Simulation summary

crystal  space group  case  measured  functional  computed lowest direct bandgap [eV]
Al2S2ClBr  Cm, #8  +2.4% (010) biaxial strain  -  HISS  5.031
Sc2Ti2O7  C2/m, #12  at the lattice parameters of Sc2Si2O7  -  evGW0@PBEsol  6.296
AgSc2AsSe2  I-4m2  -  -  WC  1.481
half-Heusler NbIrGe  -  +3% uniaxial deformation along [111], cell otherwise fixed  -  r2SCAN50  4.345
zinc-blende magnesium selenide  F-43m, #216  -1.2% (111) biaxial strain  unstrained MgSe (zinc blende, F-43m): band gap = 4.05 eV (300 K)  HSE  3.663
ordered Zn0.25Hg0.75Se  R3m, #160  -  -  B3LYP  0.382
aluminum nitride  F-43m, #216  -  AlN (F-43m): smallest direct gap = 5.93 eV (film, spectroscopic ellipsometry)  evGW@r2SCAN  6.775
4H-tin disulfide  -  -3.6% strain applied along the [11-20] axis  unstrained SnS2 (CdI2 type, P-3m1): smallest direct gap = 2.88 eV (single crystal, forbidden direct transitions, optical absorption)  DFT-LDA  1.359
ordered Mg0.8Zn0.2Se  R3m, #160  +3% strain applied along the [1-100] axis  -  HISS  3.262
Al6P5As  C222, #21  -  -  DD-r2SCANH  2.426
Ga2Al2PSb3  Pmm2  -  -  HSE  0.924
Ba3Be3AsP2H3  R3  -  -  GGA-PBEsol  1.940